{"formula": "tetragonal Hf1 O6 Sr2 Ti1", "sg": "I4/m, tetragonal", "case": "+2.25% biaxial strain in the (001) plane", "xc": "DFT (PBE)", "strain energy Es [meV/atom]": 10.94, "direction-averaged in-plane stress σip (positive for tension) [GPa]": 6.099}
{"formula": "trigonal Hf1 O9 Pb3 Zr2", "sg": "P3m1, trigonal", "case": "+3% biaxial strain in the (0001) plane, other dimensions held", "xc": "HSE06@PBE", "calculated band-gap energy [eV]": 4.15}
{"formula": "tetragonal Mg1 P2 S1 Zn3", "sg": "P4/mmm, tetragonal", "xc": "AM05", "remark": "doubtful: it includes the strain energy of another functional's geometry", "E_f [eV atom⁻¹]": -0.07}
{"formula": "VPt2Te6", "case": "sheet", "xc": "vdW-DF-cx", "electron work function [eV]": 4.72}
{"formula": "trigonal Ga3 In1 S1 Se3", "sg": "P3m1, trigonal", "xc": "PBE+D3(BJ)", "E_f [eV atom⁻¹]": -0.55}
{"formula": "trigonal Se", "sg": "P3221", "experiment": "band gap = 1.79 eV (hexagonal (grey, metallic), 300 K)", "xc": "r2SCAN+D3(BJ)", "calculated band-gap energy [eV]": 1.07}
{"formula": "cubic Hg1 O6 Os1 Sr2", "sg": "Fm-3m, cubic", "xc": "MACE-MPA-0 (machine-learned potential)", "cell volume per atom [A^3/atom]": 14.9}
{"formula": "orthorhombic ordered Ga0.125Sc0.875N", "sg": "Pmm2, orthorhombic", "xc": "DFT (PBEsol)", "mass density [g/cm3]": 3.712, "mean distance to the closest neighbouring atom [Å]": 2.062, "cell length a [Å]": 3.397, "lattice parameter b [Å]": 6.812, "unit cell dimension c [Å]": 9.597, "⟨dNN⟩ (Sc site, 4-fold coordination) [Å]": 2.093}
{"formula": "hexagonal ordered In0.5Ga0.5Te", "sg": "P-6m2, hexagonal", "xc": "PBE+D3(BJ)", "remark": "without LO-TO splitting", "highest optical phonon frequency at Γ [cm^-1]": 278}
{"formula": "orthorhombic B1 Co1", "sg": "Pnma, orthorhombic", "experiment": "volume = 7.86 Å³/atom (diffraction)", "xc": "PET-OMat-S (machine-learned potential)", "cell volume per atom [A^3/atom]": 7.8}
{"formula": "hexagonal Ca1 Cu5", "sg": "P6/mmm, hexagonal", "xc": "WC", "density of states within about 0.2 eV of the Fermi energy [states/eV per atom]": 0.404}
{"formula": "cubic In2 Li1 Pd1", "sg": "Fm-3m, cubic", "xc": "DFT (PBE)", "C44 [GPa]": 47.24, "ν_VRH": 0.330, "aggregate compressional wave velocity VP [km/s]": 3.633, "polycrystalline transverse sound velocity [km/s]": 1.830, "θD^el [K]": 232.0}
{"formula": "hexagonal Re1 Se4 Sn1", "sg": "P-6m2, hexagonal", "xc": "PBE+D3(BJ)", "calculated band-gap energy [eV]": 0.00}
{"formula": "CrB-type CaSi", "experiment": "a = 4.59, b = 10.795, c = 3.91 Å (diffraction, on the paper's own axes), density = 2.39 g/cm³", "xc": "DFT (PBEsol)", "cell length a [Å]": 4.479, "lattice parameter b [Å]": 10.66, "unit cell dimension c [Å]": 3.865, "mass density [g/cm3]": 2.453, "mean distance to the closest neighbouring atom [Å]": 2.741}
{"formula": "hexagonal Ni7 Si4", "sg": "P-6m2, hexagonal", "xc": "DFT (PBEsol)", "density of states within about 0.4 eV of the Fermi energy [states/eV per atom]": 0.478, "polycrystalline shear modulus in the Voigt-Reuss-Hill approximation [GPa]": 70.96, "polycrystalline Young's modulus (Hill) [GPa]": 191.1, "C11 [GPa]": 343.4, "C12 [GPa]": 208.8, "C13 [GPa]": 108.2}
{"formula": "FePt2Ni", "sg": "Pmmm", "case": "-2.4% uniaxial strain along [001]", "xc": "DFT (PBEsol)", "density of states within about 0.2 eV of the Fermi energy [states/eV per atom]": 1.093, "Fermi-surface average of vF [10⁵ m/s]": 3.140, "spin polarisation of the electronic states near the Fermi level [%]": -26.90, "largest single-site spin moment (m_max) [μB]": 2.897, "strain energy Es [meV/atom]": 8.066, "tension-positive uniaxial stress [GPa]": -8.498}
{"formula": "La3ScO6", "sg": "Cm", "xc": "DFT (PBE)", "electron band mass [m_0]": 0.76}
{"formula": "monoclinic Co1 Fe1", "sg": "C2/m, monoclinic", "case": "+3% uniaxial strain along [010]", "experiment": "unstrained Co1 Fe1 (Pm-3m): volume = 11.66 Å³/atom (diffraction)", "xc": "SevenNet-0 (machine-learned potential)", "cell volume per atom [A^3/atom]": 11.5}
{"formula": "RuTiCN", "sg": "P63mc", "case": "on the lattice of RuCrCN", "xc": "LAK", "calculated band-gap energy [eV]": 0.00}
{"formula": "rhombohedral Al1 P2 Tl1", "sg": "R3m, rhombohedral", "xc": "DFT (PBEsol)", "cell volume per atom [A^3/atom]": 23.5}
{"formula": "Hg3Zn3S5Se", "sg": "P3m1", "xc": "DFT (PBEsol)", "E_f [eV atom⁻¹]": -0.45}
{"formula": "2H-WSe2", "sg": "P63/mmc, hexagonal", "case": "+1.2% biaxial strain in the (0001) plane", "xc": "DFT-LDA", "strain energy Es [meV/atom]": 4.158, "direction-averaged in-plane stress σip (positive for tension) [GPa]": 2.824}
{"formula": "beta-Mo2N", "experiment": "volume = 11.76 Å³/atom (diffraction)", "xc": "DFT (PBE)", "cell volume per atom [A^3/atom]": 12.1}
{"formula": "Ba2ZrTiO6", "sg": "P4mm", "case": "+3% biaxial strain in the (110) plane", "xc": "DFT (PBE)", "cell length a [Å]": 4.179, "unit cell dimension c [Å]": 8.492, "mass density [g/cm3]": 5.715, "mean distance to the closest neighbouring atom [Å]": 2.187, "shortest Zr nearest-neighbour distance [Å]": 2.035, "maximum first-shell Zr–neighbour separation r_max [Å]": 2.415}